Computed values

AgZnPO$_{4}$ (silver zinc phosphate) (I$\bar{4}$, no. 82), (001) biaxial strain, ε = +1.6% | r2SCAN (remark: without LO-TO splitting) | highest Γ-point phonon frequency 1017 cm^-1
LiHfIrSn (F$\bar{4}$3m, no. 216) | AM05 (remark: without LO-TO splitting) | highest Γ-point phonon frequency 396 cm^-1
Cu$_{3}$NbSe$_{2}$Te$_{2}$ (Cmm2, no. 35) | r2SCAN (remark: without LO-TO splitting) | highest Γ-point phonon frequency 309 cm^-1
BaScF$_{5}$ (P4/mmm, no. 123), with the lattice vectors of BaYF$_{5}$ | r2SCAN (remark: without LO-TO splitting) | highest Γ-point phonon frequency 457 cm^-1
Hf$_{2}$Pd$_{3}$Ag (P4mm, no. 99), +1% [001] uniaxial strain, lateral dimensions fixed | PBEsol (remark: without LO-TO splitting) | highest Γ-point phonon frequency 182 cm^-1
Ag$_{2}$TiSeTe$_{2}$ (Cmc2$_{1}$, no. 36) | PBEsol (remark: without LO-TO splitting) | highest Γ-point phonon frequency 320 cm^-1
In$_{3}$Ga$_{2}$P$_{3}$Sb$_{2}$ (R3m, no. 160) | PBEsol (remark: without LO-TO splitting) | highest Γ-point phonon frequency 341 cm^-1
Al$_{2}$AsBi (I$\bar{4}$2d, no. 122) | LDA (remark: without LO-TO splitting) | highest Γ-point phonon frequency 360 cm^-1
wurtzite zinc telluride (P6$_{3}$mc, no. 186), +1.12% shear deformation between [0001] and [1$\bar{1}$00] | PBEsol (remark: without LO-TO splitting) | highest Γ-point phonon frequency 184 cm^-1; vs experiment: unstrained ZnTe (zinc blende, F-43m): highest zone-centre phonon 177 cm⁻¹ (single crystal, 300 K, off-resonance Raman)
AgBiOSe (P4/nmm) | r2SCAN (remark: without LO-TO splitting) | highest Γ-point phonon frequency 411 cm^-1
Cd$_{5}$S$_{3}$Te$_{2}$ (I$\bar{4}$m2, no. 119) | Stillinger-Weber (force field) (remark: without LO-TO splitting) | highest Γ-point phonon frequency 374 cm^-1
CuHg2InTe4 (Cm), +2.4% biaxial strain in the (010) plane | r2SCAN (remark: without LO-TO splitting) | highest Γ-point phonon frequency 161 cm^-1
LiIrS$_{2}$ (P$\bar{3}$m1, no. 164) | PBEsol (remark: without LO-TO splitting) | highest Γ-point phonon frequency 352 cm^-1
CdAg2TiS4 (I-4) | PBEsol (remark: without LO-TO splitting) | highest Γ-point phonon frequency 400 cm^-1
HgPb$_{3}$STe$_{3}$ (R3m, no. 160) | PBEsol (remark: without LO-TO splitting) | highest Γ-point phonon frequency 185 cm^-1
KRbAg$_{2}$O$_{4}$ (Amm2, no. 38), pressurized to 2.5 GPa | r2SCAN (remark: without LO-TO splitting) | highest Γ-point phonon frequency 608 cm^-1
LaSc2Mg3 (P4/mmm) | PBEsol (remark: without LO-TO splitting) | highest Γ-point phonon frequency 265 cm^-1
Ca$_{6}$ZrSe$_{8}$ (Fm$\bar{3}$m, no. 225), (001) biaxial strain, ε = -2.25% | r2SCAN (remark: without LO-TO splitting) | highest Γ-point phonon frequency 276 cm^-1
VP$_{4}$ (vanadium tetraphosphide) (C2/c, no. 15) | r2SCAN (remark: without LO-TO splitting) | highest Γ-point phonon frequency 499 cm^-1
FeAlGe (P4/nmm), +6.75% shear strain between [110] and [001] | HSE06 (remark: without LO-TO splitting) | highest Γ-point phonon frequency 375 cm^-1
W$_{2}$Ta$_{3}$ (C2/m, no. 12), with the lattice vectors of Nb$_{2}$Ta$_{3}$ | r2SCAN (remark: without LO-TO splitting) | highest Γ-point phonon frequency 159 cm^-1
Pd$_{6}$Ge$_{2}$S (P$\bar{6}$2m, no. 189) | MACE-MPA-0 (machine-learned potential) (remark: doubtful: it relaxed to a cell whose proportions differ from the given one's by over 8%; without LO-TO splitting) | highest Γ-point phonon frequency 208 cm^-1
Al$_{3}$P$_{2}$Sb (P3m1, no. 156) | r2SCAN (remark: without LO-TO splitting) | highest Γ-point phonon frequency 441 cm^-1
AgZrSe$_{2}$ (P$\bar{3}$m1, no. 164) | PET-MAD-S 1.6 (machine-learned potential) (remark: without LO-TO splitting) | highest Γ-point phonon frequency 211 cm^-1